Simulation summary

[PBEsol+DMFT at 600 K, paramagnetic] Cr2TeO5 [P21/m], double counting: following, kelvin: 600: DMFT band gap in the paramagnetic phase = 2.4 eV, DMFT long-time local moment along one axis in the paramagnetic state, maximum over sites = 2.9 μB, largest equal-time local moment ⟨m_z²⟩^(1/2) from dynamical mean-field theory (DMFT) = 3.07 μB
[DFT (r2SCAN)] NaCoSi2O6 [No. 96]: net magnetic moment μ = 0.00 μB per atom
[r²SCAN+U] YNbO4 (yttrium orthoniobate) [No. 46]: E_f = -3.49 eV atom⁻¹
[DFT-PBE] CsFeS2 [No. 119]: highest magnetic moment on any atom = 3.03 μB, saturation magnetic polarisation Js = 0.00 T, magnetic energy difference ΔE = E_other − EFM (lowest-energy other order) = -517 meV per magnetic atom
[DFT (r2SCAN)] CsFePdF6 [No. 74]: net magnetic moment μ = 0.33 μB per atom
[DFT-PBE] Gd2NiCu3 [No. 26]: bulk elastic modulus = 81 GPa
[r²SCAN+rVV10] Fr2CsTe2 [No. 166]: net magnetic moment μ = 0.00 μB per atom
[r²SCAN+U+rVV10] Fe2O3 [Pnma]: volume per atom = 11.0 Å³/atom [experimental value: Fe2O3 (R-3c): volume = 10.06 Å³/atom (diffraction)]
[r²SCAN+U] Sr2Mn3O8 [C2/m] (remark: the magnetic order is undecided): highest magnetic moment on any atom = 2.66 μB, saturation magnetic polarisation Js = 0.64 T, magnetic energy difference ΔE = E_other − EFM (lowest-energy other order) = 0.0 meV per magnetic atom
[r²SCAN+U+rVV10] Rb3Mo2HBr8 [No. 8]: net magnetic moment μ = 0.00 μB per atom
[DFT-PBE] Ta2PdSi [No. 140]: ρ_calc = 12.73 g/cm³, energy relative to competing phases = 214 meV atom⁻¹, atomisation energy per atom = 6.49 eV atom⁻¹, D(EF) = 0.86 per eV per atom
[r²SCAN, static, by perturbation theory] Li3CuCl4 [I-42m]: powder d_eff in the static limit = 1.79 pm/V, maximum co-polarised NLO coefficient d in the static limit = 2.44 pm/V
[DFT (r2SCAN)] CaReO3 [No. 11]: E_f = -2.29 eV atom⁻¹
[r²SCAN+rVV10] Mn2CuBe [No. 129]: E_f = -0.03 eV atom⁻¹
[HSE06+D3] Mo2TcO8 [C2/m]: highest magnetic moment on any atom = 1.61 μB, saturation magnetic polarisation Js = 0.00 T, magnetic energy difference ΔE = E_other − EFM (lowest-energy other order) = -45 meV per magnetic atom
[r²SCAN+rVV10] zircon-type NbBO4: E_f = -2.86 eV atom⁻¹